Calculated properties

epsilon-NbN (P63/mmc) (at 3 GPa) was studied in SCAN, where its mean atomic volume equals 10.7 A^3/atom. Measurements on NbN (Fm-3m) at ambient pressure find a volume of 10.57 Å³/atom (diffraction).
Al1 Co1 V1 (I4mm, #107) was studied in MACE-MPA-0 (machine-learned potential), where its mean atomic volume equals 12.4 A^3/atom.
Within PET-OMat-S (machine-learned potential), La4PtPS2 (P2/m) is found to have a mean atomic volume of 26.8 A^3/atom.
Cs2 Pt1 Te2 (Immm, #71) was studied in MACE-MPA-0 (machine-learned potential), where its mean atomic volume equals 39.4 A^3/atom.